Simulation summary

rock-salt indium phosphide in Fm-3m, No. 225, -1.5% uniaxial deformation along [111] / r2SCAN-L / average volume per atom: 21 A^3/atom; vs expt.: unstrained InP (F-43m): volume = 25.27 Å³/atom (diffraction)
ZrSn2SiO8 in Cmm2, No. 35 / hybrid DFT (HSE06) / theoretical lowest direct band-gap energy E_dir: 3.837 eV
In2Ga3Ge in Pm, No. 6 / DFT (PBEsol) / theoretical band gap Eg: 0.0 eV
SiGe in C2/m / PET-MAD-S 1.6 (machine-learned potential) / average volume per atom: 21 A^3/atom
AlGa3N4 in Cm, No. 8 / hybrid DFT (HSE06) / theoretical band gap Eg: 3.7 eV; vs expt.: Al0.25Ga0.75N (alloy): optical gap = 4.2 eV (film, nanostructure, 10 K, approximate absorption edge, waveguide layer in GaN quantum dot heterostructure, photoluminescence excitation)
BaCu2AlS4 in I-42m / DFT (PBEsol) (remark: without LO-TO splitting) / highest Γ-point phonon frequency: 447 cm-1
BaCaO2 in P4/mmm / hybrid DFT (HSE06) (remark: doubtful; without LO-TO splitting) / highest Γ-point phonon frequency: 357 cm-1
Fe6Ga2C in P4/mmm, No. 123 / MACE-MPA-0 (machine-learned potential) / formation energy from the elements: -0.1 eV per atom
Ag2ZnCd in I-4m2, No. 119 / DFT (r2SCAN) / density ρ: 9.474 g/cm^3 / average distance from each atom to its closest neighbor: 2.823 Å / lattice constant a: 3.992 Å / lattice parameter c: 8.655 Å / ⟨dNN⟩ (Cd site, 12-fold coordination): 2.904 Å
TiZr3N4 in Pmmm / HSE12s / N(E) within ~0.2 eV of EF: 0.314 states/eV per atom
TiMo2SiC4 in P3m1 / hybrid DFT (HSE06) / C44: 85.67 GPa / polycrystalline Poisson's ratio ν (Hill average): 0.340 / longitudinal sound velocity vl (polycrystalline): 7.555 km s⁻¹ / shear sound speed (polycrystalline): 3.723 km s⁻¹ / Debye temperature from elastic constants: 544.5 K
Mg2Cd4S3Se3 in P3m1, No. 156 / DFT (PBEsol) / C13: 39.89 GPa / C33: 83.27 GPa / C44: 13.84 GPa / polycrystalline Poisson's ratio ν (Hill average): 0.367 / longitudinal sound velocity vl (polycrystalline): 4.107 km s⁻¹ / shear sound speed (polycrystalline): 1.880 km s⁻¹
Sc2InAlN4 in Cmmm, No. 65 / hybrid DFT (HSE06) / theoretical band gap Eg: 2.1 eV
pirquitasite (silver zinc tin sulfide) in I-4, No. 82 / PET-OMat-S (machine-learned potential) / lattice thermal conductivity (κxx + κyy + κzz)/3 at 300 K: 1.078 W/(m K) / in-plane (⊥ c) lattice thermal conductivity at 300 K: 1.122 W/(m K) / lattice thermal conductivity in the c direction at 300 K: 0.991 W/(m K) / average κL at 300 K (isotopically pure): 1.082 W/(m K)
TaVGe in Fmmm, No. 69 / PET-MAD-S 1.6 (machine-learned potential) / modulus of rigidity (Hill average): 93.79 GPa / modulus of elasticity (Hill average): 238.4 GPa / polycrystalline Poisson's ratio ν (Hill average): 0.271 / longitudinal sound velocity vl (polycrystalline): 5.210 km s⁻¹ / shear sound speed (polycrystalline): 2.921 km s⁻¹ / Debye temperature from elastic constants: 389.6 K
CuTiP2 in P4/nmm, on the lattice of CuZrP2 / vdW-DF-cx (remark: doubtful: the average over energy may be far from the value at the Fermi level itself, and can even change the other way) / N(E) within ~0.2 eV of EF: 0.421 states/eV per atom